First-principles data

the study of adsorption in HSE06 (starting from r2SCAN's structures) run on Hf3Ti2Al3 (space group P63/mcm), (10-10) surface (remark: on one of two sides that nearly tie) finished: ΔE_H* (HSE06) = -1.28 eV, ΔΔE_ads(H − N) from HSE06 hybrid DFT = 2.04 eV
HSE06 hybrid DFT run on ZrBiO3F (space group P-1) finished: calculated energy band gap = 4.4 eV
r2SCAN meta-GGA run on AlSr3Ge2 (space group C2/m) finished: density = 3.80 g/cm3, ΔE vs. competing phases = 92 meV/atom, cohesive energy = 3.33 eV per atom, DOS at the Fermi level = 0.43 per eV per atom
r2SCAN meta-GGA run on KAlTe2 (space group I4/mcm) finished: magnetic moment = 0.0 Bohr magnetons per atom
r2SCAN meta-GGA run on (010) Cd24Mg7PbTe32 surface (space group Fmm2) finished: surface energy σ = 0.3 J/m²
r2SCAN meta-GGA run on VYB4 (space group Pbam) finished: volume = 10 Å3/atom
r2SCAN meta-GGA run on (010) Zr3Pr2O8Cl2 surface (space group Pbcn) finished: surface energy σ = 0.6 J/m²
r2SCAN meta-GGA run on InZn2PN4 (space group Pmn21) finished: volume = 12 Å3/atom
HSEsol run on In20Bi12PoSe47 (space group P1) finished: volume = 29 Å3/atom
HSE06 hybrid DFT run on Bi6Ca4O13 (space group Amm2) finished: calculated energy band gap = 3.0 eV [experiment: band gap = 2.82 eV (powder, diffuse reflectance)]
r2SCAN meta-GGA run on mazorite (tribasic barium phosphate) finished: density = 5.22 g/cm3, ΔE vs. competing phases = -144 meV/atom, cohesive energy = 5.89 eV per atom [experiment: density = 5.25 g/cm³]
r2SCAN meta-GGA run on Ta2MoTc (space group Fm-3m) finished: ΔH_f = -0.4 eV per atom